According to DFT-r2SCAN, delafossite CuAlO2 (space group R-3m) (+2% uniaxial strain along [0001]) (remark: doubtful: two programs disagree under PBEsol) has a hole mass (harmonic mean over directions) of 1.944 m_e. Experimentally, unstrained CuAlO2 (delafossite 3R, R-3m) has a hole mass of 0.6 m_e (single crystal, in the basal plane, 300 K, ARPES).
At the DFT-HSE06 level, Mg3MnO4 (space group Cmmm) (remark: not the ground state; doubtful) shows a hole mass (harmonic mean over directions) of 1.606 m_e.
At the DFT-r2SCAN level, Al7P6Sb (space group Cm) (at 0.5 GPa) shows a hole mass (harmonic mean over directions) of 0.357 m_e.
At the PBEsol+D3(BJ) level, ordered Sr0.5Ca0.5SO4 (space group R-3) shows a hole mass (harmonic mean over directions) of 2.788 m_e.
According to DFT-PBEsol, Cs2ZnClI3 (space group Immm) has a hole mass (harmonic mean over directions) of 3.829 m_e, a shear modulus (Hill average) of 4.74 GPa, a Young's modulus (Hill average) of 12.80 GPa, a Poisson's ratio (Hill average) of 0.351 and a longitudinal speed of sound in a polycrystal of 2.135 km/s.
At the AK13 level, Cd2BiPSe6 (space group Cmc21) shows a hole mass (harmonic mean over directions) of 0.664 m_e.
At the DFT-PBEsol level, Ge2N2O (space group Imm2) (+1% biaxial strain in the (100) plane) shows a hole mass (harmonic mean over directions) of 1.333 m_e, an energy relative to the unstrained cell of 1.233 meV/atom and a mean in-plane stress, positive in tension of 1.732 GPa.
According to DFT-r2SCAN, Ba4SnGe3O12 (space group P1) (+1% biaxial strain in the (001) plane) has a hole mass (harmonic mean over directions) of 3.068 m_e, an energy relative to the unstrained cell of 0.903 meV/atom and a mean in-plane stress, positive in tension of 1.056 GPa.
At the MGGAC level, C5H11NO2 (space group P21/c) (at 4 gigapascals) (remark: doubtful) shows a hole mass (harmonic mean over directions) of 3.248 m_e.
At the TASK level, AuS2Cl (space group C2221) (+0.5% [100] uniaxial strain) shows a hole mass (harmonic mean over directions) of 1.455 m_e.
According to DFT (LDA), C5FeO5 (space group C2/c) (at 6 GPa) (remark: doubtful) has a hole mass (harmonic mean over directions) of 3.238 m_e.
At the mBJ level, iridium trifluoride (IrF3) (space group R-3c) shows a hole mass (harmonic mean over directions) of 2.755 m_e.
At the AM05 level, ordered Cs0.75Na0.25S (space group Immm) shows a hole mass (harmonic mean over directions) of 1.282 m_e.
At the vdW-DF-cx level, Tl2CaPbBr6 (space group Fm-3m) shows a hole mass (harmonic mean over directions) of 1.076 m_e.
At the DFT-PBEsol level, CsTl2NbTe4 (space group I-42m) shows a hole mass (harmonic mean over directions) of 0.445 m_e.
According to GLLB-SC, α-boron (biaxial ε_∥ = +2.4%, (11-20) plane) has a hole mass (harmonic mean over directions) of 0.294 m_e. Experimentally, unstrained B (β-rhombohedral, R-3m) has a hole mass of 1.8 m_e.
At the DFT-PBEsol level, zinc oxide (ZnO) (space group P3m1) (-2.4% [11-20] uniaxial strain) shows a hole mass (harmonic mean over directions) of 0.365 m_e, a median energy of the optical transitions of 5.730 eV, an energy relative to the unstrained cell of 2.589 meV/atom and a uniaxial stress, positive in tension of -2.786 GPa. Experimentally, unstrained ZnO (wurtzite, P63mc) has a hole mass of 0.59 m_e (single value).
At the DFT-PBEsol level, scheelite-type yttrium orthovanadate (biaxial ε_∥ = +2.4%, (100) plane) shows a hole mass (harmonic mean over directions) of 2.062 m_e, an energy relative to the unstrained cell of 8.205 meV/atom and a mean in-plane stress, positive in tension of 4.776 GPa.
According to rev-vdW-DF2, calcium astatide (CaAt2) (space group P-3m1) (biaxial ε_∥ = +1%, (0001) plane) has a hole mass (harmonic mean over directions) of 0.489 m_e, an energy relative to the unstrained cell of 0.780 meV/atom and a mean in-plane stress, positive in tension of 0.300 GPa.
At the DFT-r2SCAN level, gallium antimonate (GaSbO4) (space group P2/c) (remark: doubtful) shows a hole mass (harmonic mean over directions) of 4.735 m_e.
At the DFT-PBEsol level, RbSbF4 (space group C2) (remark: doubtful: two programs disagree under PBEsol) shows a hole mass (harmonic mean over directions) of 3.927 m_e and a Poisson's ratio (Hill average) of 0.324.
At the DFT-PBEsol level, La6UO12 (space group R-3) (biaxial ε_∥ = +1%, (0001) plane) (remark: doubtful) shows a hole mass (harmonic mean over directions) of 3.292 m_e.
At the DFT-PBEsol level, ferrous pyrophosphate (Fe2P2O7) (space group C2/m) (+1% [010] uniaxial strain) (remark: doubtful: the gap is so narrow that the bands may be inverted) shows a hole mass (harmonic mean over directions) of 5.194 m_e.
At the DFT (LDA) level, C10H6Br6N2O2 (space group P-1) (remark: doubtful) shows a hole mass (harmonic mean over directions) of 2.341 m_e.
At the DFT-r2SCAN level, K2SnI6 (space group P21/c) (remark: doubtful) shows a hole mass (harmonic mean over directions) of 2.364 m_e.
At the DFT-r2SCAN level, Cu4Hf2Te5S (space group Cm) shows a hole mass (harmonic mean over directions) of 0.300 m_e.
According to DFT (LDA), BaLa2SnO6 (space group R-3) has a hole mass (harmonic mean over directions) of 1.081 m_e.
At the GFN1-xTB (tight binding) level, boron nitride (BN) (space group Fmm2) (+3% [100]/[010] shear strain) (remark: doubtful) shows a hole mass (harmonic mean over directions) of 1.361 m_e.
According to optPBE-vdW, ordered In0.6Al0.4P (space group R3m) (biaxial ε_∥ = -1%, (11-20) plane) has a hole mass (harmonic mean over directions) of 0.256 m_e.
According to DFT (LDA), Pb2AuO2I (space group R-3m) has a hole mass (harmonic mean over directions) of 0.895 m_e, a shear modulus (Hill average) of 8.78 GPa, a Young's modulus (Hill average) of 25.15 GPa, an elastic constant C11 of 72.59 GPa and an elastic constant C12 of 50.19 GPa.
According to DFT (LDA), ordered CuZn0.5Cd0.5GaS3 (space group P1) (biaxial ε_∥ = -1.2%, (001) plane) has a hole mass (harmonic mean over directions) of 0.386 m_e.
At the DFT-r2SCAN level, CaSnC2O6 (space group R-3) (ε_biax = +3% in the (0001) plane, all other strains zero) shows a hole mass (harmonic mean over directions) of 2.695 m_e, an energy relative to the unstrained cell of 12.98 meV/atom and a mean in-plane stress, positive in tension of 5.382 GPa.